First-principles data

At the rev-vdW-DF2 level, monoclinic KAsSeS (No. 8) shows a calculated minimum direct band gap of 0.68 eV.
According to r2SCAN, tetragonal Rb2CuAuSe4 (No. 136) has a calculated minimum direct band gap of 1.08 eV.
At the r2SCAN+U level, orthorhombic KDy2NiO5 (No. 71) (remark: 4f moments left out) shows a magnetic moment per atom of 0.11 μB/atom.
At the r2SCAN level, CoCr5S8 (I-4m2) shows a volume per atom of 17.7 Å3/atom.
At the r2SCAN+U level, Pb2ZrVO6 (I4mm) shows a mass density of 7.96 g/cm³.
At the r2SCAN level, K3Ag(CN)3 (P-1) shows a mass density of 1.88 g/cm³ and a cohesive energy Ec of 4.44 eV/atom.
According to PBEsol, cubic Sc2TcRu (No. 225) has a magnetic moment per atom of 0.00 μB/atom.
According to PBE, BaRh2B2C (I4/mmm) has a volume per atom of 13.9 Å3/atom.
According to r2SCAN, rhombohedral KZn4BiAs2 (No. 166) has a magnetic moment per atom of 0.00 μB/atom.
According to r2SCAN, AgScS2 (R3m) (no spin) has a volume per atom of 21.4 Å3/atom.
At the r2SCAN level, rhombohedral rhenium diboride (No. 166) shows a mass density of 12.60 g/cm³, a decomposition energy (negative if stable) of 80 meV/atom, a cohesive energy Ec of 7.02 eV/atom and a DOS at the Fermi level of 0.19 per eV per atom. As measured, ReB2 (P63/mmc) has a density of 12.7 g/cm³.
According to PBE, tetragonal Sc2FeRh5B2 (No. 127) has a calculated Eg of 0.00 eV.
At the r2SCAN level, Mn3GeH (Pm-3m) shows a volume per atom of 11.4 Å3/atom.
At the HSEsol level, β-silver bismuth diselenide shows a magnetic moment per atom of 0.00 μB/atom.
According to r2SCAN, hexagonal Cs2AgTeCl (No. 194) has a mass density of 4.49 g/cm³, a decomposition energy (negative if stable) of 3 meV/atom and a cohesive energy Ec of 2.93 eV/atom.
According to r2SCAN, orthorhombic NbIrSi (No. 62) has a volume per atom of 14.8 Å3/atom. Experimentally, NbIrSi (Pnma) has a volume of 14.76 Å³/atom (diffraction).
At the r2SCAN level, hexagonal Li2AuAs (No. 194) shows a formation enthalpy of -0.63 eV/atom.
At the r2SCAN+U level, tetragonal Fr2Rb2V3F10 (No. 139) shows a formation enthalpy of -2.99 eV/atom.
At the r2SCAN level, rhombohedral LiSr3SbO6 (No. 167) shows a mass density of 5.23 g/cm³, a decomposition energy (negative if stable) of -52 meV/atom and a cohesive energy Ec of 5.03 eV/atom.
According to r2SCAN+U, Fe2ThO4 (I41/amd) has a mass density of 7.21 g/cm³ and a decomposition energy (negative if stable) of 186 meV/atom.
At the r2SCAN level, Tl3Fe3O3(BO3)2 (P321) shows a formation enthalpy of -1.64 eV/atom.
At the r2SCAN level, orthorhombic calcium magnesium silicide (No. 62) shows a clamped-ion permittivity ε∞ computed with the r2SCAN functional of 15.83.
According to r2SCAN+U, Ac4NiMn3O12 (P4/m) has a formation enthalpy of -2.93 eV/atom.
According to PBE, orthorhombic LaZn3 (No. 63) has a volume per atom of 20.6 Å3/atom.
According to r2SCAN+rVV10, monoclinic CsLu6SbS11 (No. 6) (gap: HSE06, wavelength: 589, thickness: 500) has a calculated EP at the smallest direct gap of 0.61 eV.
At the r2SCAN level, tetragonal BaRuZnSb2 (No. 129) shows a shear modulus of 18 GPa and a Young's modulus E of 49 GPa.
At the PBE level, trigonal Mn2VCl6 (No. 162) shows a volume per atom of 26.1 Å3/atom.
According to r2SCAN+U, monoclinic Na3Fe2CrO6 (No. 12) (remark: the magnetic order is undecided) has a magnetic moment per atom of 0.00 μB/atom.
At the r2SCAN level, trigonal Ag3ReO5 (No. 147) shows a mass density of 6.93 g/cm³, a decomposition energy (negative if stable) of 113 meV/atom and a cohesive energy Ec of 4.25 eV/atom.
At the r2SCAN+U level, Li3Mn4O8 (C2/m) shows a volume per atom of 9.6 Å3/atom.
At the r2SCAN+U+rVV10 level, Cs2MnPdCl6 (P4/mmm) shows a maximum atomic magnetic moment μ_max of 4.44 μ_B, a saturation magnetic polarisation Js of 0.00 T and a ferromagnetic stabilization energy relative to the lowest competing magnetic order of -66 meV per magnetic atom.
According to r2SCAN+rVV10, monoclinic Tl3WO3F3 (No. 4) has a calculated minimum direct band gap of 3.56 eV.